First-principles data

Task: estimate the SevenNet-l3i5 (machine-learned potential) result for RhSnTe (space group P21/c).
Answer: volume 23.2 Å³ per atom

Q: What does PET-OMat-S (machine-learned potential) give for tetragonal AuCu$_{3}$ (space group I4/mmm, #139) (uniaxial strain ∥ [001]: +4.5%)?
A: The volume is 13.5 Å³ per atom.
Experiment gives unstrained AuCu3 (Pm-3m) a volume of 13.08 Å³/atom (diffraction).

Task: estimate the GGA-PBEsol result for rock-salt indium monoselenide.
Answer: volume 24.3 Å³ per atom

Task: estimate the r²SCAN result for rhombohedral K$_{3}$RbCdP$_{2}$ (space group R3m, #160).
Answer: volume 37.3 Å³ per atom